Calculations on neutral Te_Cd in PbCdSeTe (R3m) (calculated in a cell of 28 atoms) with LDA yield a calculated HOMO-LUMO energy gap ΔEHL of 0.000 eV.
With rev-vdW-DF2, we obtain for a (111) film of PdAl2 (about 14 Å thick, with Ge for the outermost Al) (remark: doubtful) a DOS within ~0.2 eV of EF of 0.439 states/eV per atom.
With PBE, we obtain for the TaGe2Sb(11-20) surface (R3m) (3.7-Å-thick slab) an electron affinity of 4.33 eV.
Calculations on neutral V_S in Ti2ZrSSe5 (P3m1) (36-atom supercell, elemental reference states) with LDA (remark: doubtful: it includes the strain energy of another functional's geometry) yield a defect formation energy of 3.88 eV.
With r2SCAN, we obtain for the Pt2Ge3(001) surface (Pnma) (9.3-Å-thick slab) a DOS within ~0.2 eV of EF of 0.305 states/eV per atom.
With PBE, we obtain for the MoSiC2(11-20) surface (P63mc) (6.2-Å-thick slab) a vacuum work function of 4.70 eV.
With PBEsol, we obtain for the GeSiN2O(010) surface (Cc) (5.7-Å-thick slab) (remark: doubtful: it includes the strain energy of another functional's geometry) a γ_surf of 1.88 J/m^2.
Calculations on the WN(10-10) surface (P63mc) (7.6-Å-thick slab) with PBE yield a vacuum work function of 4.34 eV. When WN (phase not stated) is measured, the work function is 5 eV.
Calculations on InBNAs (R3m) with PBE yield a DOS within ~0.2 eV of EF of 0.033 states/eV per atom.
Calculations on Cs2HgTeS (Pmc21) with PBE+D3(BJ) yield a calculated band gap of 1.74 eV.
With HSE06@PBE, we obtain for neutral V_S (site 5 of 5) in ZnS (Cm) (calculated in a cell of 30 atoms) a calculated maximum gap around the Fermi energy of 2.913 eV and a calculated HOMO-LUMO energy gap ΔEHL of 2.913 eV. Experiment gives undoped ZnS (β, zincblende, F-43m) a band gap of 3.84 eV.
Calculations on the VMoN2(11-20) surface (P-6m2) (4.2-Å-thick slab) with PBEsol yield a DOS within ~0.2 eV of EF of 0.605 states/eV per atom.
With WC, we obtain for a (001) surface slab of Fe (about 7 Å thick, with titanium in place of the outermost iron) a DOS within ~0.2 eV of EF of 1.215 states/eV per atom, a spin polarisation of the electronic states near the Fermi level of 19.39 % and a largest local magnetic moment (spin contribution) of 2.687 Bohr magnetons.
Calculations on Al_Si (next to 5 Co, 3 Ni, 2 Si and 2 Ti) in TiCo2NiSi2 (Pmc21) (Al doping level: 25%) with r2SCAN yield a DOS within ~0.4 eV of EF of 0.605 states/eV per atom.
With r2SCAN, we obtain for neutral V_S in CdZnSSe (Pmm2) (calculated in a cell of 32 atoms) a calculated maximum gap around the Fermi energy of 1.759 eV and a calculated HOMO-LUMO energy gap ΔEHL of 1.759 eV. As measured, Cd0.5Zn0.5S0.5Se0.5 (wurtzite, P63mc) has a band gap of 2.45 eV (film, 300 K, optical transmission).
With PET-MAD-S 1.6 (machine-learned potential), we obtain for MgCdSi2As4 (I-4) an incompressibility of 62 GPa.